Calculated properties

crystal; symmetry; case; functional; remark; result; experiment
C14 TiCr2; P63/mmc; (0001) plane strained biaxially by -3%; DFT-PBEsol; -; volume 12.6 Å³ per atom; unstrained TiCr2 (P63/mmc): volume = 14.05 Å³/atom (diffraction)
LaZnAl2Ge; I4mm; -; PET-OMAD-S (machine-learned potential); -; formation energy -0.44 eV per atom; -
Sn3Bi2Se6; P-31m; -; MACE-MPA-0 (machine-learned potential); -; bulk modulus 36 GPa; -
Cu3IrIn8; Pm-3m; at 4.5 GPa; HISS; -; volume 19.9 Å³ per atom; -
Al4CO4 (aluminum tetraoxycarbide); Cmc21; (001) plane strained biaxially by +2%; hybrid DFT (HSE06); doubtful: two programs disagree under PBEsol; energy relative to the unstrained cell 7.875 meV/atom; -
MgTe (magnesium telluride); P42/mnm; [100] axis strained uniaxially by +1%; DFT (r2SCAN); -; volume 35.2 Å³ per atom; unstrained MgTe (P63mc): volume = 32.42 Å³/atom (diffraction)
MgPb4Se4Te; I4mm; -; hybrid DFT (HSE06); doubtful: it includes the strain energy of another functional's geometry; formation energy -0.67 eV per atom; -
Ru2CoPt4Ti; P4/mmm; -; hybrid DFT (HSE06); not the ground state; "density of states within about 0.2 eV of the Fermi level 0.372 states/eV per atom; spin polarisation near the Fermi level -7.97 %; largest spin moment on one atom 2.560 μB"; -
BaCa3O4; Pm-3m; -; hybrid DFT (HSE06); -; computed band gap 3.86 eV; -
SnZnSSe; R3m; -; DFT-PBEsol; -; hole mass (harmonic mean over directions) 0.524 m_e; -
KAlTe2; P42/m; -; rVV10; -; computed smallest direct gap 2.132 eV; -
Sr2Y2O5; P4/mmm; -; MS2; -; computed band gap 2.42 eV; -